Calculated properties

Formula & Space group & System & Theory & Remark & Result & measured \\
\hline
cubic Zn$_{4}$B$_{6}$O$_{13}$ & I$\bar{4}$3m & $\mathrm{Se_{O}}$ defect (4-fold site), 7.69% Se-doped & HSE06 & - & theoretical largest gap near E$_{F}$ 6.138 eV; theoretical energy of the lowest unoccupied state relative to the highest occupied state 6.138 eV & undoped Zn4B6O13 (I-43m): band gap 5.82 eV (powder, absorption spectroscopy) \\
YScSn & P4/nmm & (101) surface, 7.7 Å film & r2SCAN+rVV10 & - & work function φ 2.55 eV & - \\
tetragonal Ti-Ru compound Ti$_{2}$Ru & I4/mmm & (100)-oriented surface, thickness t = 7.6 Å & r2SCAN & - & average nearest-neighbour interatomic distance 2.560 Å; film thickness (nucleus to nucleus) 5.941 Å; minimum nearest-neighbour distance 2.510 Å & - \\
tetragonal Rh-Ag-Ga compound Rh$_{2}$AgGa$_{2}$ & P4/mbm & (100)-oriented surface, thickness t = 14.2 Å & HSEsol & - & density of states within about 0.2 eV of the Fermi energy 0.302 states/eV per atom & - \\
orthorhombic Ta-V-Mn-Co compound Ta$_{2}$VMn$_{2}$Co & Cmcm & - & SevenNet-0 (machine-learned potential) & - & bulk elastic modulus 192 GPa & - \\
rhombohedral ordered Cd$_{0.8}$Zn$_{0.2}$S$_{0.2}$Se$_{0.8}$ & R3m & (11$\bar{2}$0)-oriented surface, thickness t = 4.2 Å & HSE06 & - & surface energy σ 0.25 J m-2 & - \\
trigonal Ag-Au-Pd-Sn compound AgAuPdSn & P3m1 & (11$\bar{2}$0)-oriented surface, thickness t = 7.7 Å & r2SCAN+D3(BJ)+SOC & doubtful: it includes the strain energy of another functional's geometry & surface energy σ 1.00 J m-2 & - \\
La2Rh2In & P4/mbm & (100) surface, 7.6 Å film & HSE06 & - & density of states within about 0.2 eV of the Fermi energy 0.350 states/eV per atom & - \\
CsCl-type AgLa & Pm$\bar{3}$m & (110)-oriented surface, thickness t = 10.6 Å & r2SCAN & - & average nearest-neighbour interatomic distance 3.141 Å; film thickness (nucleus to nucleus) 8.248 Å; minimum nearest-neighbour distance 3.130 Å & - \\
rhombohedral Hf-Cr-Mn compound Hf$_{2}$Cr$_{3}$Mn & R$\bar{3}$m & - & HISS & - & density of states within about 0.4 eV of the Fermi energy 0.370 states/eV per atom & - \\
orthorhombic Mg-La-Pd compound Mg$_{2}$LaPd & Cmcm & $\mathrm{Pb_{Mg}}$ defect, 1 in every 12 substituted & r2SCAN & - & cell parameter a 4.423 Å; length of lattice vector b 10.41 Å; cell parameter along the c axis 8.297 Å; ⟨d⟩ from the doped site to its 12 NNs 3.260 Å; relative variation of the volume per atom 0.418 % & - \\
rhombohedral Mo-Cr compound Mo$_{6}$Cr$_{7}$ & R$\bar{3}$m & (10$\bar{1}$1)-oriented surface, thickness t = 8.2 Å & PBEsol & - & work function φ 4.35 eV & - \\
rhombohedral zirconium vanadium selenide (Zr$_{3}$VSe$_{8}$) & R$\bar{3}$m & two-dimensional structure, 1-layer-thick film & rVV10 & - & average nearest-neighbour interatomic distance 2.642 Å; thickness between the outermost atoms 3.289 Å; cell parameter a 7.460 Å & - \\
monoclinic Fe-Co-Pt-Ni compound Fe$_{6}$CoPtNi$_{4}$ & Cm & $\mathrm{V_{Fe}}^{0}$ defect (site 3 of 6), 36-atom supercell, referenced to the pure elements & r2SCAN & - & energy of formation 1.68 eV & - \\
Zr6Si2O15F & P1 & middle pair & r2SCAN & - & total magnetic moment per cell 0.000 μ_B; maximum site-projected spin moment 0.426 μ_B; pair interaction energy (negative = attractive) -0.126 eV & - \\
orthorhombic cesium yttrium fluoride (CsY$_{2}$F$_{7}$) & Cmmm & $\mathrm{V_{F}}^{0}$ defect (site 2 of 3), 40-atom supercell, referenced to the pure elements & r2SCAN & - & energy of formation 6.90 eV & - \\